Q: What does hybrid DFT (HSE06) give for a (100)-oriented ordered CdSe0.6Te0.4 surface [I-4m2, No. 119] (6.6 Å thick film)?
A: The theoretical band gap is 2.03 eV.
In the lab, CdSe0.6Te0.4 (hexagonal, P63mc) shows a band gap of 1.55 eV (film, optical absorption).

Q: What does MACE-MPA-0 (machine-learned potential) give for a (11-20)-oriented NiSrGe2 surface [R-3m, No. 166] (6.0 Å thick film)?
A: The E_surf is 0.75 J m⁻².

Task: estimate the hybrid DFT (HSE06) result for a (010)-oriented WYB4 surface [Pbam, No. 55] (17.4 Å thick film) (remark: doubtful).
Answer: workfunction 4.35 eV

Task: estimate the MS-PBEl result for PdLaSi [P63/mmc, No. 194] (remark: doubtful: it includes the strain energy of another functional's geometry).
Answer: ΔHf -0.90 eV/atom

Task: estimate the MS1 result for a (110)-oriented RuTaHf2 surface [P4/mmm, No. 123] (11.3 Å thick film).
Answer: workfunction 4.19 eV

Task: estimate the r2SCAN+SOC result for Ru substituting for Pd in A15 V3Pd [Pm-3n] (1 in 8).
Answer: DOS near EF (about ±0.4 eV) 1.173 states/eV per atom

Task: estimate the vdW-DF3-opt1 result for a (100)-oriented SnIn5Au3 surface [Imm2, No. 44] (9.2 Å thick film) (remark: doubtful).
Answer: DOS near EF (about ±0.2 eV) 0.423 states/eV per atom

Q: What does optB88-vdW give for a (010)-oriented GaIn2P2Sb surface [Cm, No. 8] (4.2 Å thick film)?
A: The EA is 3.80 eV.

Task: estimate the PBEsol+DMFT result for Al substituting for Au in TiAu4 [I4/m] (6.25% Al).
Answer: largest long-lived d-shell local moment in the paramagnetic state 0.503 μB and largest instantaneous d-shell moment m_inst 1.703 μB

Task: estimate the DFT (r2SCAN) result for a sulfur atom occupying an oxygen lattice site (site 1 of 2) in TaInNi2O6 [R3, No. 146] (substituted fraction x = 1/24).
Answer: net magnetic moment of the simulation cell (spin only) 0.000 μB and maximum site-projected spin moment 1.644 μB

Q: What does DFT (r2SCAN) give for a (110)-oriented ZrYN2 surface [P4/mmm, No. 123] (9.4 Å thick film)?
A: The mean nearest-neighbour distance is 2.271 Å, the height difference between the highest and lowest nuclei in the film is 7.158 Å and the minimum nearest-neighbour distance is 2.090 Å.

Q: What does DFT (r2SCAN) give for a neutral tin-site vacancy (site 1 of 2) in ordered Sn0.125Ge0.875 [Pm, No. 6] (supercell of 32 atoms)?
A: The DOS near EF (about ±0.4 eV) is 0.149 states/eV per atom.

Q: What does DFT-PBEsol give for neutral interstitial hydrogen in Ga2YSb [P4/mmm, No. 123] (32-atom cell, chemical potentials of the pure elements)?
A: The defect formation energy is 0.96 eV.

Task: estimate the hybrid DFT (HSE06) result for a tin atom occupying a tungsten lattice site in strontium tungsten oxide [C2/c, No. 15] (substituted fraction x = 1/4).
Answer: theoretical largest energy gap near the Fermi level 3.196 eV, theoretical gap between the highest occupied and lowest unoccupied levels 2.237 eV, net magnetic moment of the simulation cell (spin only) 2 μB and maximum site-projected spin moment 0.846 μB

Q: What does PET-OMAD-S (machine-learned potential) give for Al2GaMg2 [P2/m, No. 10]?
A: The ΔHf is -0.03 eV/atom.

Task: estimate the DFT (r2SCAN) result for a (110)-oriented RhRu4Ti5 surface [P4/mmm, No. 123] (8.6 Å thick film).
Answer: workfunction 4.55 eV

Task: estimate the DFT (LDA) result for a film with its surfaces parallel to the (110) planes of lead hexafluorozirconate (thickness ~9 Å, H replacing the outermost F atoms).
Answer: EA 3.34 eV

Task: estimate the DFT-PBEsol result for a neutral O vacancy in Cs3OsO4 [I4/mmm] (32-atom cell).
Answer: DOS near EF (about ±0.4 eV) 0.374 states/eV per atom, spin polarisation in the vicinity of the Fermi level 52.14 %, net magnetic moment of the simulation cell (spin only) 5.968 μB and maximum site-projected spin moment 0.783 μB

Q: What does r2SCAN+rVV10 give for a tungsten atom occupying a tin lattice site in rock salt tin(II) selenide (substituted fraction x = 1/16)?
A: The ΔE_sub is 3.13 eV.

Task: estimate the rMS-RPBEl result for a (100)-oriented MgLiBN2 surface [I-4m2, No. 119] (7.6 Å thick film).
Answer: IP 4.61 eV

Task: estimate the PBEsol+DMFT result for PdPt2Co5 [I4/mmm, No. 139].
Answer: largest long-lived d-shell local moment in the paramagnetic state 1.587 μB and largest instantaneous d-shell moment m_inst 1.909 μB

Q: What does DFT (LDA) give for a (100)-oriented HgPb2S3 surface [C2/m, No. 12] (18.0 Å thick film)?
A: The EA is 4.20 eV.

Task: estimate the DFT-PBEsol result for neutral antisite aluminum on the arsenic sublattice (site 2 of 3) in Al6PAs5 [Cm, No. 8] (supercell of 36 atoms) (remark: doubtful).
Answer: net magnetic moment of the simulation cell (spin only) 0.331 μB and maximum site-projected spin moment 0.026 μB

Q: What does DFT-PBEsol give for the (110) surface of V8Mo4Cr [C2/m] (7.6 Å film)?
A: The workfunction is 3.98 eV.

Q: What does DFT (r2SCAN) give for BiAg6Mg [P-6m2, No. 187]?
A: The cell parameter a is 6.084 Å and the c is 4.790 Å.

Q: What does DFT-PBEsol give for a (001)-oriented RhIr surface [Pmmn, No. 59] (10.8 Å thick film)?
A: The workfunction is 4.59 eV.

Q: What does DFT (r2SCAN) give for V5Ru2Fe [I4/mmm]?
A: The ΔHf is -0.24 eV/atom.

Q: What does DFT-PBEsol give for NiTiSi2 [P4/nmm, No. 129] (remark: without LO-TO splitting)?
A: The highest optical phonon frequency at Γ is 394 cm^-1.

Q: What does DFT (r2SCAN) give for a (100)-oriented Ag4SrGe2 surface [Cmmm, No. 65] (6.6 Å thick film)?
A: The workfunction is 3.92 eV.

Q: What does DFT-PBEsol give for a neutral cadmium-site vacancy (4-fold site) in Cd2OS [Pnma, No. 62] (supercell of 32 atoms) (remark: doubtful)?
A: The net magnetic moment of the simulation cell (spin only) is 0.284 μB and the maximum site-projected spin moment is 0.045 μB.

Q: What does DFT (r2SCAN) give for a neutral palladium-site vacancy (site 1 of 3) in Pd12Sr [Immm, No. 71] (supercell of 26 atoms)?
A: The DOS near EF (about ±0.4 eV) is 1.351 states/eV per atom.

Task: estimate the DFT-PBEsol result for a neutral germanium-site vacancy (site 5 of 7) in Sn3Ge7Si2 [Cm, No. 8] (supercell of 36 atoms).
Answer: DOS near EF (about ±0.4 eV) 0.215 states/eV per atom